First-principles data

GW (G0W0 from PBE) gives trigonal CdMg2O4Zn (space group P3m1, #156) (sheared by +2.25% between the [1-100] and [0001] axes) a calculated bandgap energy of 2.06 eV.

LDA gives ScBiFe2O6 (space group R3) (spins ferromagnetic) a maximum site-projected spin moment of 3.366 μ_B.

MACE-MPA-0 (machine-learned potential) predicts that hexagonal HfN2Ti (space group P-6m2, #187) (-2% equibiaxial strain in (11-20)) has an average volume per atom of 10.3 Å³ per atom.

PET-OMat-S (machine-learned potential) gives monoclinic AgNiS2Se2 (space group P2/m, #10) a modulus of rigidity (Hill average) of 15.07 GPa and a Hill-averaged Young's modulus of 42.26 GPa.

HSE06 predicts that a 2D form of PtSe2 has an electron affinity of 4.20 eV.

As measured, HfN (Fm-3m) has a volume of 11.53 Å³/atom (diffraction). GGA-PBEsol predicts that rock-salt HfN (space group Fm-3m) has an average volume per atom of 11.3 Å³ per atom.

Measurements on AlLaO3 (phase not stated) find an electronic permittivity of 4 and a refractive index of 4.98 (at 299792 nm, at 1 THz). GGA-PBE predicts that trigonal AlLaO3 (space group P3m1, #156) has a lowest Γ-point phonon frequency excluding acoustic modes (imaginary reported as negative) of 108.0 cm-1, a ⟨ε∞⟩ of 4.483, a n∞ (orientational average) of 2.117 and a birefringence (ne − no) of -0.112.

GGA-PBE predicts that tetragonal F4FeLi (space group I41/amd, #141) (under 2.5 GPa pressure) (remark: not the ground state) has an electron effective mass m* of 6.74 m_e.

GGA-PBE predicts that orthorhombic N2NbTa (space group Ama2, #40) has a distance from tantalum to the furthest atom in its first coordination sphere of 2.242 angstrom.

GGA-PBE predicts that rhombohedral AuClInSb (space group R3m, #160) (under 1.5 GPa pressure) has an electronic DOS in a window of about ±0.2 eV centered on the Fermi energy of 0.500 states/eV per atom and an average Fermi velocity of 5.644 10⁵ m/s.

Experimentally, PTh (Fm-3m) has a volume of 24.80 Å³/atom (diffraction). GGA-PBEsol gives cubic PTh (space group Pm-3m, #221) an average volume per atom of 21.6 Å³ per atom.

rev-vdW-DF2 predicts that WMo3S4Te4 (space group P3m1) (-1.5% uniaxial strain along [11-20]) has a total energy per atom referenced to zero strain of 2.725 meV atom⁻¹ and a uniaxial stress (tension positive) of -2.611 GPa.

GGA-PBEsol gives trigonal CSi11 (space group P3m1, #156) an electronic DOS in a window of about ±0.4 eV centered on the Fermi energy of 0.088 states/eV per atom.

In experiments on unstrained CSi (6H, P63mc), the hole mass is 1 m_e (single overall value). GFN1-xTB (tight binding) predicts that 6H-CSi (biaxially strained by +2% in the (0001) plane, cell otherwise fixed) has a directionally averaged hole effective mass (harmonic mean) of 0.878 m_e, a total energy per atom referenced to zero strain of 14.12 meV atom⁻¹ and a ⟨σ∥⟩ (tension positive) of 9.596 GPa.

GGA-PBEsol gives a 2D form of BiSbSe2Te (uniaxial strain of +4% parallel to the shortest primitive vector) a ⟨dNN⟩ of 2.872 angstrom, a thickness d from the bottommost to the topmost atom of 7.082 angstrom, a minimum first-shell distance around Te of 3.137 angstrom, a distance from tellurium to the furthest atom in its first coordination sphere of 3.224 angstrom and an in-plane lateral strain of -1.240 %.

GGA-PBEsol predicts that Ga2AlInAsBi3 (space group Cm) (+2% uniaxial strain along [010], other dimensions held) has a total energy per atom referenced to zero strain of 2.693 meV atom⁻¹ and a uniaxial stress (tension positive) of 1.407 GPa.

r²SCAN gives tetragonal N5VW4 (space group I4/m, #87) a net spin moment of 0.24 Bohr magnetons per atom.

GGA-PBE predicts that Sc2Te2Se (space group I-4m2) has a calculated bandgap energy of 0.00 eV.

PBE0@PBE gives a 2D form of Mo3Se5Te (remark: doubtful) an ionization potential of 5.55 eV.

LDA+U predicts that orthorhombic Ba3O9Sn2Zr (space group Cmmm, #65) (remark: doubtful) has a directionally averaged hole effective mass (harmonic mean) of 1.068 m_e.

GGA-PBEsol predicts that hexagonal AlCNbTi (space group P-6m2, #187) (ε_[0001] = +3%, uniaxial) (remark: without LO-TO splitting) has a highest Γ-point phonon frequency of 658 cm-1.

GGA-PBEsol predicts that orthorhombic Al5NbTi2 (space group Pmm2, #25) has a lattice parameter a of 3.880 angstrom, a b lattice parameter of 3.998 angstrom, a lattice parameter c of 8.116 angstrom, a crystallographic density Dx of 4.267 g/cm³ and a ⟨dNN⟩ of 2.738 angstrom.

GGA-PBEsol predicts that tetragonal I5Pb2Rb (space group I4/mcm, #140) (+2.25% equibiaxial strain in (110)) has a total energy per atom referenced to zero strain of 3.696 meV atom⁻¹ and a ⟨σ∥⟩ (tension positive) of 0.665 GPa.

HSE06 gives a 2D form of S4SnZr (uniaxially strained in-plane by -1%, normal to a shortest lattice vector) a calculated bandgap energy of 1.18 eV.

LDA gives orthorhombic GeSi5 (space group Imm2, #44) an average volume per atom of 20.2 Å³ per atom.

GGA-PBEsol gives InGaN2 (space group P-4m2) (+0.5% biaxial strain in the (001) plane) a total energy per atom referenced to zero strain of 0.356 meV atom⁻¹ and a ⟨σ∥⟩ (tension positive) of 0.917 GPa.

GGA-PBE predicts that tetragonal Bi2In5P3 (space group I-4m2, #119) (lattice parameters set to In5P3Sb2 values) (remark: doubtful) has an electronic DOS in a window of about ±0.2 eV centered on the Fermi energy of 0.029 states/eV per atom.

GGA-PBEsol gives ScAlO3 (space group R3) (-1.5% biaxial strain in the (0001) plane) a perpendicular strain ε⊥ along the (0001) normal of 1.190 %.

GGA-PBE gives RhAuBi4 (space group I422) (remark: without LO-TO splitting) a highest Γ-point phonon frequency of 124 cm-1.

LDA predicts that hexagonal AlO4RbSi (space group P63, #173) has an electron effective mass m* of 0.46 m_e.

GGA-PBEsol predicts that tetragonal GeHfO8SnZr (space group I-4, #82) has an electron effective mass m* of 0.53 m_e.

r²SCAN gives SnGeO4 (space group Cmmm) (+3% biaxial strain in the (010) plane) an average volume per atom of 11.3 Å³ per atom.